Simulation summary

With PBEsol, we obtain for lithium metaniobate (LiNbO<sub>3</sub>) (C2/m, #12) (+0.8% uniaxial strain along [100]) an atomic volume of 12.0 Å3/atom. Experimentally, unstrained LiNbO3 (R3c) has a volume of 10.62 Å³/atom (300 K, diffraction).